{"compound": "wurtzite AlN", "space_group": "P63mc", "system": "-0.5% uniaxial strain along [0001]", "method": "DFT-PBE", "directional harmonic mean hole mass ⟨1/mh*⟩⁻¹ [m0]": 0.667}
{"compound": "rutile-type calcium bromide", "space_group": "P4_2/mnm, tetragonal", "system": "uniaxial [110] strain of +1%", "method": "rSCAN", "directional harmonic mean hole mass ⟨1/mh*⟩⁻¹ [m0]": 1.617}
{"compound": "lead monoxide (PbO)", "system": "2D sheet, in-plane uniaxial ε = -2.4%, ⊥ shortest lattice translation", "method": "DFT-PBE", "directional harmonic mean hole mass ⟨1/mh*⟩⁻¹ [m0]": 1.786, "energy relative to the unstrained structure [meV per atom]": 1.163, "uniaxial stress as force per unit width (positive for tension) [N/m]": -0.322}
{"compound": "InGa3P4", "space_group": "R3m", "system": "-1.5% biaxial strain in the (0001) plane", "method": "DFT-PBEsol", "directional harmonic mean hole mass ⟨1/mh*⟩⁻¹ [m0]": 0.244, "energy relative to the unstrained structure [meV per atom]": 5.600, "avg. in-plane stress (+ = tension) [GPa]": -2.748}
{"compound": "Mg2SnSiN4", "space_group": "I-4", "system": "-3% biaxial strain in the (001) plane, other dimensions held", "method": "vdW-DF-cx", "directional harmonic mean hole mass ⟨1/mh*⟩⁻¹ [m0]": 1.116}
{"compound": "Ge2N4Si", "space_group": "Cc, monoclinic", "system": "at p = 4 GPa", "method": "DFT-PBE", "remark": "doubtful", "directional harmonic mean hole mass ⟨1/mh*⟩⁻¹ [m0]": 1.313}
{"compound": "CuGaO8W2", "space_group": "P2, monoclinic", "system": "-4.5% (001) biaxial strain", "method": "DFT-PBE", "remark": "doubtful", "directional harmonic mean hole mass ⟨1/mh*⟩⁻¹ [m0]": 2.169}
{"compound": "Br3La2N", "space_group": "Ibam, orthorhombic", "system": "at p = 3 GPa", "method": "DFT-PBEsol", "directional harmonic mean hole mass ⟨1/mh*⟩⁻¹ [m0]": 0.722}
{"compound": "TiSn2S3Se3", "system": "sheet", "method": "DFT-r2SCAN", "directional harmonic mean hole mass ⟨1/mh*⟩⁻¹ [m0]": 0.232}
{"compound": "MoSe2Te2W", "space_group": "P3m1, trigonal", "system": "at p = 0.5 GPa", "method": "DFT (LDA)", "directional harmonic mean hole mass ⟨1/mh*⟩⁻¹ [m0]": 1.026}
{"compound": "CsPbFBr2", "space_group": "P4/mmm", "system": "-1.5% uniaxial strain along [110]", "method": "DFT-PBE", "directional harmonic mean hole mass ⟨1/mh*⟩⁻¹ [m0]": 0.230, "energy relative to the unstrained structure [meV per atom]": 0.492, "uniaxial stress (+ tensile, − compressive) [GPa]": -0.263}
{"compound": "Cd2MgSeTe2", "space_group": "P3m1, trigonal", "method": "GLLB-SC", "directional harmonic mean hole mass ⟨1/mh*⟩⁻¹ [m0]": 0.290}
{"compound": "ordered ZnSe0.4Te0.6", "space_group": "Cm, monoclinic", "method": "WC", "directional harmonic mean hole mass ⟨1/mh*⟩⁻¹ [m0]": 0.204}
{"compound": "ordered Zr0.5Ti0.5O2", "space_group": "P2/c, monoclinic", "method": "DFT-PBE", "remark": "doubtful", "directional harmonic mean hole mass ⟨1/mh*⟩⁻¹ [m0]": 1.745}
{"compound": "silicon carbide (SiC)", "space_group": "P3m1, trigonal", "system": "at p = 1.5 GPa", "measured": "SiC (6H, P63mc) at ambient pressure: hole mass 1 m_e", "method": "PBE+D3", "directional harmonic mean hole mass ⟨1/mh*⟩⁻¹ [m0]": 0.575}
{"compound": "ceria (cerium(IV) oxide)", "space_group": "Fm-3m, cubic", "measured": "shear modulus 82.7 GPa (cubic fluorite, ceramic, ultrasonic shear sound speed and XRD density), Young's modulus 200 GPa (ceramic, 297 K), C11 403 GPa (fluorite, single crystal, 298 K), C12 105 GPa (Brillouin scattering)", "method": "r2SCAN+rVV10", "directional harmonic mean hole mass ⟨1/mh*⟩⁻¹ [m0]": 1.381, "arithmetic mean of the Voigt and Reuss shear moduli [GPa]": 81.12, "Young's modulus E in the Hill approximation [GPa]": 214.0, "elastic stiffness coefficient c11 [GPa]": 367.3, "elastic stiffness coefficient c12 [GPa]": 111.7}